Within r2SCAN, intermetallic PtAu2 [No. 12] (+1.2% axial strain in the [100] direction) (remark: without LO-TO splitting) is found to have a highest Γ-point phonon frequency of 156 cm⁻¹. Within r2SCAN, α-VIr [Cmmm] (-1.2% uniaxial strain along [010]) (remark: without LO-TO splitting) is found to have a highest Γ-point phonon frequency of 344 cm⁻¹. Within PBEsol, intermetallic Li3Sn [No. 225] (P = 3 GPa) (remark: without LO-TO splitting) is found to have a highest Γ-point phonon frequency of 399 cm⁻¹. Within HSE06, rhombohedral BiFeO3 [R3c] (-3% biaxial strain in the (0001) plane) (remark: without LO-TO splitting) is found to have a highest Γ-point phonon frequency of 713 cm⁻¹. In the lab, unstrained BiFeO3 (rhombohedral R3c) shows a highest zone-centre phonon of 525 cm⁻¹ (bulk sample, E mode, Raman spectroscopy). Within rVV10, the cadmium gallium hafnium oxide CdGa2HfO6 [No. 164] (remark: without LO-TO splitting) is found to have a highest Γ-point phonon frequency of 740 cm⁻¹. SrPbTi2SnO8 [No. 8] was studied in HSE06 (remark: without LO-TO splitting), where its highest Γ-point phonon frequency equals 681 cm⁻¹. Within PBEsol, the barium strontium arsenide Ba2SrAs2 [No. 164] (-0.75% biaxial strain parallel to (0001)) (remark: without LO-TO splitting) is found to have a highest Γ-point phonon frequency of 147 cm⁻¹. WPt2 [Immm] was studied in HISS (remark: without LO-TO splitting), where its highest Γ-point phonon frequency equals 200 cm⁻¹. HfMnPtRh [F-43m] was studied in PET-OMat-S (machine-learned potential) (remark: without LO-TO splitting), where its highest Γ-point phonon frequency equals 180 cm⁻¹. Within optB88-vdW, the barium copper oxide Ba2CuO3 [No. 71] (remark: without LO-TO splitting) is found to have a highest Γ-point phonon frequency of 427 cm⁻¹. Within PBEsol, CaZnSn [P63mc] (at 1 GPa) (remark: without LO-TO splitting) is found to have a highest Γ-point phonon frequency of 229 cm⁻¹. the lithium copper vanadium selenide LiCu2VSe4 [No. 111] was studied in BLYP (remark: without LO-TO splitting), where its highest Γ-point phonon frequency equals 370 cm⁻¹. Within r2SCAN, intermetallic BaMg2Cu2 [No. 139] (-0.75% axial strain in the [001] direction) (remark: without LO-TO splitting) is found to have a highest Γ-point phonon frequency of 242 cm⁻¹. HfSSe [P3m1] (at 1 GPa) was studied in rVV10 (remark: without LO-TO splitting), where its highest Γ-point phonon frequency equals 314 cm⁻¹. intermetallic PtCd2 [No. 225] was studied in HSE06 (remark: without LO-TO splitting), where its highest Γ-point phonon frequency equals 131 cm⁻¹. GaS (gallium(II) sulfide) [No. 58] (+2% axial strain in the [100] direction) was studied in PBEsol (remark: without LO-TO splitting), where its highest Γ-point phonon frequency equals 389 cm⁻¹. When unstrained GaS (layered hexagonal, P63/mmc) is measured, the highest zone-centre phonon is 359 cm⁻¹ (Raman spectroscopy).